DFT results

[PBEsol] Mn3PtAs (P-4m2, #115): volume = 17.6 Å^3/atom
[HSE06] In2Ga2As2PSb (Cmm2, #35): volume = 26.4 Å^3/atom
[r2SCAN] Cd2TaAlB8 (P6/mmm, #191) (remark: doubtful): volume = 10.1 Å^3/atom
[PBEsol] sodium ozonide (P2_1, #4): volume = 13.4 Å^3/atom; vs observed: NaO3 (Imm2): volume = 13.33 Å³/atom (diffraction)